formula, symmetry, case, experimental value, functional, remark, atomic volume [Å³ per atom]
tetragonal YTaO4, #115, -, YTaO4 (P2/c): volume 12.21 Å³/atom (diffraction), PET-OMat-S (machine-learned potential), -, 11.7
orthorhombic PbSe, #63, at a pressure of 4 GPa, "PbSe (Fm-3m) at ambient pressure: volume 28.67 Å³/atom (298 K, diffraction)", GFN1-xTB (tight binding), doubtful: it relaxed to a cell whose proportions differ from the given one's by over 8%, 24.4
hexagonal HfN, #194, initialized in the P63/mmc phase, HfN (Fm-3m): volume 11.53 Å³/atom (diffraction), DFT-PBEsol, -, 11.3
monoclinic AgBiPCl, #6, at a pressure of 1.5 GPa, -, DFT (LDA), doubtful, 21.2
monoclinic SnSi3CGe3, #8, -, -, PET-OMAD-S+D3(BJ) (machine-learned potential), -, 18.8
tetragonal CsPb4As3, #123, -, -, PET-MAD-S 1.6 (machine-learned potential), doubtful: it relaxed to a cell whose proportions differ from the given one's by over 8%, 34.8
rhombohedral AgAlO2, #160, -, AgAlO2 (P63/mmc): volume 11.09 Å³/atom (diffraction), MACE-MPA-0 (machine-learned potential), -, 11.2
spinel ZnSc2O4, -, -, -, r2SCAN+D3(BJ), -, 11.8
orthorhombic CuSe, #63, -, CuSe (P63/mmc): volume 19.31 Å³/atom (diffraction), DFT-PBE, -, 20.1
orthorhombic MnSe, #36, -2% strain applied along the [010] axis, unstrained MnSe (P63mc): volume 24.70 Å³/atom (diffraction), DFT-PBEsol, -, 22.9
trigonal YScO3, #156, -, -, DFT-PBE, -, 12.6
trigonal TlNiAlF6, #163, -, -, PBE+U, -, 13.0